First-principles data

antimonselite (Sb2Se3)
functional: DFT (r2SCAN)
highest Γ-point phonon frequency including LO-TO splitting: 234 cm⁻¹

orthorhombic CaZrO3 (Pnma)
functional: SCAN
B0: 167 GPa
experiment: bulk modulus 154 GPa (high-pressure diffraction)

Cd2SrSb2 (P-3m1, trigonal)
functional: DFT (PBE)
formation enthalpy: -0.52 eV atom⁻¹

orthorhombic YF3 (Pnma)
functional: DFT (PBEsol)
formation enthalpy: -4.16 eV atom⁻¹
experiment: formation enthalpy -1718.4 kJ/mol, or -4.4525 eV/atom (298 K)

A15 IrCr3
functional: rev-vdW-DF2
longitudinal sound velocity: 5.63 km s⁻¹
transverse acoustic velocity: 3.02 km s⁻¹
Debye characteristic temperature: 431 K
experiment: Debye temperature 449 K (calorimetric, specific heat)

Mn5Si3-type Zr5Si3 (P63/mcm, hexagonal)
functional: r²SCAN+D3
formation enthalpy: -0.90 eV atom⁻¹
experiment: formation enthalpy -576 kJ/mol, or -0.746 eV/atom (298 K)

AlB2-type TaB2 (P6/mmm)
functional: DFT (r2SCAN)
aggregate shear modulus: 205 GPa
isotropic modulus of elasticity E: 506 GPa
isotropic Poisson ratio ν: 0.235
C11: 622 GPa
C12: 148 GPa
C13: 220 GPa
experiment: shear modulus 228 GPa (powder), Young's modulus 550 GPa

HgCl (I4/mmm), on the r2SCAN+rVV10 structure
functional: QSGW with the vertex
calculated smallest direct gap: 4.47 eV

L12 Al3Sc (Pm-3m, cubic)
functional: rVV10
B0: 89 GPa
experiment: bulk modulus 91.5 GPa (L12 ordered cubic, 298 K)

Pt2Al3 (P-3m1)
functional: PBE+D3
cell parameter a: 4.193 angstrom
unit cell dimension c: 5.186 angstrom
experiment: a = 4.207, c = 5.173 Å (Ni2Al3 type, powder XRD with LaB6 standard)

Ni13Nd3B2 (P6/mmm, hexagonal)
functional: HSEsol
average volume per atom: 12.8 Å3/atom
experiment: volume 13.14 Å³/atom (diffraction)

SbTeI (C2/m)
functional: rVV10
cell parameter a: 13.848 angstrom
lattice constant b: 4.327 angstrom
unit cell dimension c: 9.375 angstrom
angle between the a and c axes: 127.94 deg
experiment: a = 13.698, b = 4.229, c = 9.191 Å (monoclinic, single crystal, single-crystal XRD, on the paper's own axes)

BiTeI (P3m1, trigonal), on the r2SCAN+rVV10 structure
functional: hybrid DFT (HSE06)
calculated bandgap energy: 1.69 eV
experiment: band gap 0.38 eV

Ag8GeS6 (Pna21, orthorhombic)
functional: revTPSS
remark: it relaxed far from the starting structure
formation enthalpy: -0.07 eV atom⁻¹
experiment: formation enthalpy -310 kJ/mol (298 K, EMF)

CeS (Fm-3m)
functional: revPBE+D3
average volume per atom: 21.8 Å3/atom
experiment: volume 24.11 Å³/atom (diffraction)

scheelite GdLiF4
functional: vdW-DF3-opt2
C33: 154 GPa
C44: 36.6 GPa
C66: 24.3 GPa

pyrite-type OsTe2
functional: revTPSS
average volume per atom: 21.8 Å3/atom
experiment: volume 21.81 Å³/atom (diffraction)

MgCu2-type V2Zr
functional: BEEF-vdW
cell parameter a: 7.365 angstrom
experiment: a = 7.419 Å (diffraction)

perovskite ZnKF3 (Pm-3m, cubic), on the r2SCAN+D4 structure
functional: DFT (r2SCAN)
clamped-ion dielectric permittivity ε(∞): 2.27
experiment: electronic permittivity 2.17 (single crystal, infrared reflectivity at room temperature)

sphalerite-type CdSe
functional: HSEsol
calculated smallest direct gap: 1.41 eV
experiment: band gap 1.7 eV (sphalerite, 300 K, direct)

AuCdCsS2 (Cmme, orthorhombic), on the r2SCAN+rVV10 structure
functional: LC-ωPBE
calculated smallest direct gap: 7.72 eV

CsB3O5 (P212121)
functional: vdW-DF2
calculated bandgap energy: 5.10 eV
experiment: optical gap 7.42 eV (absorption edge)

post-perovskite IrCaO3
functional: HSEsol
formation enthalpy: -1.82 eV atom⁻¹

bismuthinite (Bi2S3) (Pnma, orthorhombic)
functional: rVV10
C33: 64.7 GPa
C44: 29.9 GPa
C66: 5.5 GPa